orthorhombic ordered Sn0.25Si0.75Se2 (space group #47); MACE-MPA-0 (machine-learned potential) (remark: without LO-TO splitting); top zone-centre optical mode: 315 1/cm
monoclinic ZnSiO3 (zinc metasilicate) (space group #12); HSE06@PBE; calculated band gap: 4.37 eV
orthorhombic InSb (indium antimonide) (space group #59); DFT (PBE); distance from Sb to its farthest first-shell neighbor: 3.295 Å
rhombohedral Y2Sc3In2N7 (space group #160), under biaxial strain of +1% in the (0001) plane; DFT (PBEsol); calculated smallest direct gap: 1.432 eV
CsCl-type LaZn (space group Pm-3m); DFT (PBEsol); volume per atom: 25.1 A^3/atom; vs experiment: volume 26.37 Å³/atom (diffraction)
rhombohedral YAlGa2N4 (space group #160); PET-MAD-S 1.6 (machine-learned potential) (remark: without LO-TO splitting); top zone-centre optical mode: 720 1/cm
monoclinic MgGeO3 (magnesium metagermanate) (space group #8); rigid-ion Morse (force field); G_VRH: 58.61 GPa; E_VRH: 154.1 GPa; polycrystalline Poisson's ratio ν (Hill average): 0.314; speed of sound (longitudinal, polycrystalline): 6.995 km/s; transverse acoustic velocity v_T in polycrystalline form: 3.639 km/s; θ_D from elastic constants: 547.2 K; vs experiment: MgGeO3 (ilmenite structure, R-3): longitudinal speed of sound 7.97 km/s (polycrystal), transverse speed of sound 4.21 km/s (polycrystal)
rhombohedral Au2PdSn3 (space group #167); SevenNet-0 (machine-learned potential); elastic stiffness constant C44: 12.19 GPa
Nb2As3 (space group C2/m), on the lattice of W2As3; DFT (PBEsol) (remark: doubtful: the average over energy may be far from the value at the Fermi level itself, and can even change the other way); average DOS within approximately ±0.2 eV of the Fermi level: 0.435 states/eV per atom
rhombohedral LuWAs3 (space group #167); PET-OMAD-S (machine-learned potential); volume per atom: 20.5 A^3/atom
ScYO3 (space group R3c); MACE-MPA-0 (machine-learned potential); formation energy per atom: -3.67 eV atom⁻¹
orthorhombic YIn2AlN4 (space group #25); DFT-LDA (remark: doubtful: it includes the strain energy of another functional's geometry); formation energy per atom: -0.78 eV atom⁻¹
Se3As2S11 (space group P-1); PET-OMat-S+D3(BJ) (machine-learned potential); volume per atom: 22.4 A^3/atom
tetragonal Ti2ZrSnO8 (space group #82), uniaxial strain ∥ [001]: +1.2%; rigid-ion Morse (force field); volume per atom: 11.2 A^3/atom
wurtzite gallium arsenide (space group #186), uniaxial strain ∥ [0001]: +1.5%; r2SCAN meta-GGA (remark: without LO-TO splitting); top zone-centre optical mode: 269 1/cm; vs experiment: GaAs (P63mc): highest zone-centre phonon 267 cm⁻¹ (nanostructure, Raman scattering at room temperature)
trigonal TaSi2C3 (space group #156); PET-OMAD-S (machine-learned potential) (remark: doubtful: it includes the strain energy of another functional's geometry); formation energy per atom: 0.46 eV atom⁻¹
cubic Li2IrCd (space group #216); DFT (PBEsol); lowest ω_opt(Γ) (< 0 if imaginary): 142.7 1/cm
gaspéite (nickel carbonate), uniaxial strain ∥ [11-20]: -1%; PET-OMat-S (machine-learned potential); volume per atom: 9.3 A^3/atom; vs experiment: unstrained NiCO3 (R-3c): volume 8.98 Å³/atom (diffraction)
tetragonal CsScCl4 (space group #137); DFT (PBEsol); calculated band gap: 4.57 eV
rutile titanium dioxide, (001) biaxial strain, ε_∥ = +3%, ε_⊥ = 0; GFN1-xTB (tight binding) (remark: doubtful); average electron effective mass: 1.25 mₑ; vs experiment: unstrained TiO2 (anatase, I41/amd): electron mass 1 m_e (smallest effective mass, slightly oxygen-deficient)
trigonal ordered In0.5Al0.5Sb (space group #156); PBE+D3(BJ); volume per atom: 32.2 A^3/atom
zinc blende boron phosphide, under biaxial strain of -1.5% in the (001) plane; GFN1-xTB (tight binding) (remark: without LO-TO splitting); top zone-centre optical mode: 802 1/cm; vs experiment: unstrained BP (zinc blende, F-43m): highest zone-centre phonon 794 cm⁻¹ (300 K, Raman scattering)
C15 ZrZn2, at a pressure of 7.5 GPa; DFT (PBEsol) (remark: without LO-TO splitting); top zone-centre optical mode: 305 1/cm
rhombohedral PbGe4Se3Te2 (space group #160), (0001) biaxial strain, ε_∥ = +2.4%, ε_⊥ = 0; r2SCAN meta-GGA; ⟨d_NN⟩: 2.799 Å; minimum first-shell distance around Ge: 2.717 Å; distance from Ge to its farthest first-shell neighbor: 3.306 Å